Computed values

AlWN3 (Ama2); DFT-r2SCAN; me* 0.92 m₀
VBrCl (P3m1); r2SCAN+rVV10 (remark: not the ground state); maximum local spin moment 2.667 μ_B
Ba2CuAg3O4 (C2/m); DFT-PBEsol; cell volume per atom 17.5 Å^3/atom
In2AlP2As (P3m1), -4.5% (0001) biaxial strain; DFT-r2SCAN (remark: without LO-TO splitting); maximum zone-center phonon frequency (no LO-TO splitting) 445 cm⁻¹
PdCu2Ag (P4/mmm); DFT-PBEsol; elastic stiffness c33 170.4 GPa; elastic stiffness c44 84.97 GPa; Voigt-Reuss-Hill Poisson ratio ν_VRH 0.362; polycrystalline longitudinal sound velocity 4.619 km s⁻¹; shear sound speed (polycrystalline) 2.149 km s⁻¹; Debye temperature derived from elastic moduli 302.6 K
RbScGeCl6 (P312), -2.25% (10-10) biaxial strain; DFT-HSE06; volumetric mass density 2.433 g/cm^3; mean nearest-neighbour (NN) spacing 2.590 angstrom; shortest Ge nearest-neighbour distance 2.596 angstrom; largest Ge–ligand distance in the first coordination shell 2.764 angstrom; ε⊥ (normal to the (10-10) plane) 2.590 %
NaBeSb (P-6m2); DFT-HSE06; theoretical bandgap 0.49 eV
MgRuIrSn (F-43m); DFT-r2SCAN; E_f -0.32 eV per atom
Ga4B2As3Sb3 (P3m1), +1.5% biaxial strain in (0001), no Poisson relaxation; DFT-r2SCAN (remark: without LO-TO splitting); maximum zone-center phonon frequency (no LO-TO splitting) 625 cm⁻¹
In3AlAs3Sb (Pmm2), pressurized to 1 GPa; DFT-PBEsol (remark: without LO-TO splitting); maximum zone-center phonon frequency (no LO-TO splitting) 338 cm⁻¹
Zr3N (R-3c); DFT-r2SCAN; mean density of states in a window of roughly ±0.2 eV centred on EF 0.758 states/eV per atom
Pb3ZnSeTe3 (Cm); DFT-PBEsol (remark: without LO-TO splitting); maximum zone-center phonon frequency (no LO-TO splitting) 209 cm⁻¹
Sr4CdO5 (I4/mmm); DFT-r2SCAN; volumetric mass density 5.509 g/cm^3; mean nearest-neighbour (NN) spacing 2.444 angstrom; lattice constant a 3.607 angstrom; unit-cell edge length c 25.15 angstrom; mean distance d_avg of the 6 nearest atoms from the Cd site 2.490 angstrom
K3Zn2F7 (I4/mmm), +2.4% (100) biaxial strain; DFT-PBEsol; cell volume per atom 14.9 Å^3/atom [observed: unstrained K3Zn2F7 (I4/mmm): volume = 14.60 Å³/atom (diffraction)]
LaYPdGa (Amm2); DFT-r2SCAN; electrical resistivity at 300 K 79.8 μΩ-cm
Cd5PbSe4Te2 (P3m1); r2SCAN+rVV10; E_f -0.57 eV per atom
VPt3 (Pm-3m), [111] axis strained uniaxially by +2%; r2SCAN+SOC; mean density of states in a window of roughly ±0.2 eV centred on EF 0.933 states/eV per atom; maximum local spin moment 1.687 μ_B; highest atom-resolved orbital moment mL in absolute value 0.047 μ_B [observed: unstrained VPt3 (phase not stated): ordered moment = 1 μB (for V, 1.7 K, atomically ordered)]
ordered Cs1.5Li1.5P (R-3m), in the unit cell of Cs3Li3As2; DFT-PBEsol (remark: without LO-TO splitting); maximum zone-center phonon frequency (no LO-TO splitting) 491 cm⁻¹
AlGa2N3 (Imm2); WC; theoretical Eg (direct) 2.500 eV [observed: AlGa2N3 (alloy, P63mc): band gap = 4.09 eV (film, photoluminescence peak)]
NbRh2Pt (P4/mmm); DFT-r2SCAN; in-plane ρ0 × λ (⊥ c) 9.846 10⁻¹⁶ Ω m²; c-axis resistivity–mean free path product 10.98 10⁻¹⁶ Ω m²
Al3PAs2 (Imm2), +3% (001) biaxial strain; DFT-PBEsol; lowest ω_opt(Γ) (< 0 if imaginary) 96.74 cm⁻¹; average κL at 300 K 40.79 W/(m K); κl,avg (300 K, no isotope scattering) 40.79 W/(m K)
LaYSc2Ge2O10 (C2); r2SCAN+D3(BJ)-ATM (remark: doubtful: it includes the strain energy of another functional's geometry); excess enthalpy over a mechanical mixture of C2/c LaScGeO5 and C2/c YScGeO5 0.250 meV atom⁻¹
ScGaAlN3 (Imm2), -3% biaxial strain in (001), no Poisson relaxation; MACE-MPA-0 (machine-learned potential); total energy per atom referenced to zero strain 31.62 meV atom⁻¹; direction-averaged in-plane stress σip (positive for tension) -18.03 GPa
AlSbO4 (Cmcm); DD-r2SCANH; theoretical bandgap 4.58 eV